NaCsSe [P4/nmm] / PBEsol / volume 32.6 Å³/atom; vs observed: volume 33.56 Å³/atom (diffraction)
Cu3Sc2AlO6 [C2/m] / PBEsol / volume 11.7 Å³/atom
ordered Mg0.2Cd0.8S [R3m], (11-20) biaxial strain, ε = -3.6% / PBE0 / volume 24.0 Å³/atom
GaInAlBAs4 [Pm], at p = 6 GPa / LDA / volume 19.5 Å³/atom
SnGe7Si4 [P1], (001) biaxial strain, ε = +0.8% / r²SCAN / volume 23.0 Å³/atom
LaTeF [P6_3/mmc] / PBEsol / volume 23.3 Å³/atom
ZrBa2GeO6 [Fm-3m] / LDA / volume 12.8 Å³/atom
V2Co3 [I4/mmm] / SevenNet-l3i5 (machine-learned potential) / volume 11.4 Å³/atom
SiO2 (silica) [Ama2] / PET-OMat-S (machine-learned potential) / volume 15.7 Å³/atom; vs observed: SiO2 (P3221): volume 12.58 Å³/atom (298 K, diffraction)
PbSb2O6-type calcium metaantimonate / rev-vdW-DF2 / volume 13.5 Å³/atom; vs observed: volume 13.27 Å³/atom (294 K, diffraction)
BeMgGe2P4 [I-4] / PET-OMAD-S (machine-learned potential) / volume 19.5 Å³/atom
Ni2ZrB2 [I4/mmm] / HSE12s / volume 10.2 Å³/atom
Ga3Al3InP4Sb3 [Cm], (001) biaxial strain, ε = -1.5% / SevenNet-0+D3(BJ) (machine-learned potential) / volume 23.6 Å³/atom
YPdAu4 [R3m] / PBEsol / volume 18.4 Å³/atom
ordered Sn0.5Ge0.25Si0.25 [P-4m2], (001) biaxial strain, ε = -0.5% / r²SCAN / volume 27.8 Å³/atom
ZnCu2SiS2Te2 [C2] / vdW-DF-C09 / volume 21.7 Å³/atom